Calculated properties

Within MGGAC, a neutral titanium-on-hafnium antisite (Ti_Hf) in HfTiN2 [R-3m] (28-site supercell) is found to have a density of states N(E) averaged over approximately EF ± 0.4 eV of 0.406 states/eV per atom.
Within DFT-HSE06, the Hf2MnRh (110) surface [P4/mmm] (6.7 Å thick) (remark: doubtful) is found to have a work function Φ of 4.1 eV.
CdIn4As4Se [R3m] was studied in PET-OMAD-S (machine-learned potential), where its ΔHf equals -0.3 eV atom⁻¹.
Within DFT-r2SCAN, a neutral Ga-on-La antisite in La2Ni4InGa3 [P-4m2] (30-atom cell, from the pure elements) is found to have a defect formation energy of 3.1 eV.
Within DFT-PBEsol, a (001)-cut slab of Ta4Mo (thickness ≈ 8 Å, indexed as {100} in the underlying cubic cell) is found to have a density of states N(E) averaged over approximately EF ± 0.2 eV of 0.944 states/eV per atom.
the Ca2LaY (110) surface [P4mm] (5.3 Å thick) was studied in DFT-r2SCAN (remark: doubtful), where its density of states N(E) averaged over approximately EF ± 0.2 eV equals 1.548 states/eV per atom.
Mn2Zr3S8 [C2/m] was studied in DFT-HSE06, where its unit-cell parameter a equals 12.13 Å, its unit-cell edge length b equals 7.344 Å, its c lattice constant equals 6.453 Å, its theoretical density equals 3.721 g cm⁻³, its ⟨dNN⟩ equals 2.505 Å and its lattice angle β of the conventional cell equals 96.50 deg.
Within DFT-HSE06, chlorine on the oxygen site (Cl_O) in La5Sn3O [Fmmm] (1-in-4 replacement) is found to have a density of states N(E) averaged over approximately EF ± 0.4 eV of 0.688 states/eV per atom.
The (11-20) surface of SrCaCu2P2 [P-3m1] (6.0 Å film) was studied in DFT-PBEsol, where its VBM depth below vacuum equals 3.9 eV.
Within DFT-PBEsol, the VNiGa (10-10) surface [P63/mmc] (10.7 Å thick) is found to have a work function Φ of 5.1 eV.
Within DFT-PBEsol, Sn3Ge2 [Imma] is found to have a polycrystalline longitudinal sound velocity of 3.835 km s⁻¹, a polycrystalline transverse sound velocity of 2.111 km s⁻¹ and a θD from the mean sound velocity of 225.7 K.
Within DFT-HSE06, the Cs2SrZn2Se4 (010) surface [C2/m] (4.2 Å thick) is found to have a VBM depth below vacuum of 4.9 eV.
Hf7Ti5N16 [Pm] was studied in DFT (LDA) (remark: doubtful), where its average electron effective mass equals 1.21 m0.
A (100)-cut slab of KGeF3 (around 14 Å in thickness, indices relative to the ordered structure's axes) was studied in DFT-HSE06, where its calculated VBM–CBM gap equals 4.5 eV.
Y4RuPt3 [P4/mmm] was studied in DFT-PBEsol, where its C33 equals 180.0 GPa, its C44 equals 44.31 GPa, its ν (Hill average) equals 0.339, its polycrystalline longitudinal sound velocity equals 4.145 km s⁻¹, its polycrystalline transverse sound velocity equals 2.046 km s⁻¹ and its θD from the mean sound velocity equals 251.5 K.
When InAs0.50Sb0.50 (alloy, zinc blende, F-43m) is measured, the band gap is 0.11 eV (film, 5 K, magneto-infrared transmission). Within DFT-r2SCAN, In2AsSb [Pmc21] is found to have a calculated VBM–CBM gap of 0.0 eV.
C substituting for N in Sc2AlN [P63/mmc] (25% C) was studied in WC, where its density of states N(E) averaged over approximately EF ± 0.4 eV equals 0.597 states/eV per atom.
Within DFT-r2SCAN, niobium on the indium site (Nb_In) in chalcopyrite AgInSe2 (1-in-8 replacement) is found to have a net μ_spin per cell of 1.926 μB and a highest spin moment of any atom of 1.259 μB.
Within TASK, a neutral antimony-on-phosphorus antisite (Sb_P) in Al3P2Sb [Imm2] (54-site supercell) is found to have a calculated largest energy gap near the Fermi level of 1.484 eV and a calculated energy of the lowest unoccupied state relative to the highest occupied state of 1.484 eV.
Silver on the rhodium site (Ag_Rh) (site 2 of 3) in IrRh5Pt4 [P4/mmm] (20% Ag doping) was studied in DFT-r2SCAN, where its density of states N(E) averaged over approximately EF ± 0.4 eV equals 1.253 states/eV per atom.
A neutral missing platinum atom (V_Pt) in PtPd4Se8 [R-3m] (relative to the pure elements, supercell of 52 atoms) was studied in DFT-r2SCAN (remark: doubtful), where its defect formation energy equals 0.1 eV.
Within r²SCAN+D3(BJ)-ATM, sulfur on the oxygen site (S_O) (site 3 of 4) in K6CuSi2O8 [P-1] (6.25% S doping) is found to have a net μ_spin per cell of 2 μB and a highest spin moment of any atom of 0.606 μB.
Experimentally, undoped OsP4 (r, CdP4 type, P21/c) has a band gap of 0.4 eV (powder, 300 to 500 K, thermal gap, twice the resistivity activation energy, resistivity vs temperature). Within DFT-HSE06, a neutral Li interstitial in alpha-OsP4 [P21/c] (30-atom cell) is found to have a calculated largest energy gap near the Fermi level of 0.918 eV and a calculated energy of the lowest unoccupied state relative to the highest occupied state of 0.000 eV.
Within DFT-PBEsol, FrZnI3 [Cmc21] (remark: doubtful: it relaxed to a cell whose proportions differ from the given one's by over 8%) is found to have a volume per atom of 43 Å³ per atom.